Simulation summary

Within DFT-r2SCAN, Sc₂Ir₆P in Fm3̄m is found to have a volume of 15.5 Å^3/atom. Mg3Pt3SnGe2 in I-4m2 was studied in DFT-r2SCAN, where its volume equals 19.1 Å^3/atom. PrYCl6 in P-6 was studied in r2SCAN+rVV10, where its volume equals 24.5 Å^3/atom. Within DFT-r2SCAN, CsSiH₃ in R3m is found to have a volume of 24.0 Å^3/atom. Within DFT-r2SCAN, CaZnIn in P63/mmc is found to have a volume of 23.8 Å^3/atom. Measurements on MgCO3 (R-3c) find a volume of 9.31 Å³/atom (diffraction). magnesium carbonate (MgCO₃) in R32 was studied in DFT-r2SCAN, where its volume equals 9.7 Å^3/atom. alpha-CsReO4 in I41/amd was studied in r2SCAN+rVV10, where its volume equals 20.6 Å^3/atom. MoSeS in P-6m2 was studied in HSE06+D3, where its volume equals 17.7 Å^3/atom. Within r2SCAN+rVV10, TaMoTe₄ in R3m is found to have a volume of 26.6 Å^3/atom. Experimentally, Ti(SeO3)2 (P21/c) has a volume of 13.75 Å³/atom (diffraction). Within r2SCAN+rVV10, Ti(SeO₃)₂ in P3 is found to have a volume of 13.2 Å^3/atom. Within r2SCAN+rVV10, Ba2Se2S in I41md is found to have a volume of 29.8 Å^3/atom. Measurements on ZrPtSi (Pnma) find a volume of 16.17 Å³/atom (295 K, diffraction). Within r2SCAN+D4, ZrPtSi in Pnma is found to have a volume of 16.2 Å^3/atom. Within r2SCAN+rVV10, Li₂RhSb in F4̄3m is found to have a volume of 15.0 Å^3/atom. CaPaP2 in Fd-3m was studied in DFT-r2SCAN, where its volume equals 23.6 Å^3/atom. Within BEEF-vdW, PbInBr₃ in R3̄ is found to have a volume of 42.0 Å^3/atom. Within DFT-PBEsol, SrCd₄ in I4/mmm is found to have a volume of 25.8 Å^3/atom. Within DFT-r2SCAN, RaBe₂N₂ in I4/mcm is found to have a volume of 14.2 Å^3/atom. Experiment gives CsScCl3 (P63/mmc) a volume of 28.28 Å³/atom (diffraction). Within r2SCAN+rVV10, CsScCl₃ in P6₃/mmc is found to have a volume of 27.8 Å^3/atom. Bi₂IBr in C2/m was studied in r2SCAN+D4, where its volume equals 38.9 Å^3/atom. Y₄OsBr₄ in C2/c was studied in DFT-r2SCAN, where its volume equals 28.9 Å^3/atom. Within DFT-r2SCAN, YRuSi in P4/nmm is found to have a volume of 19.2 Å^3/atom. CeBeB in P6̄2m was studied in DFT-r2SCAN, where its volume equals 14.8 Å^3/atom. Within DFT-r2SCAN, Lu(BF₄)F₂ in P2₁/m is found to have a volume of 13.7 Å^3/atom. Within r2SCAN+rVV10, CdIn₂Cl₆ in P312 is found to have a volume of 29.1 Å^3/atom.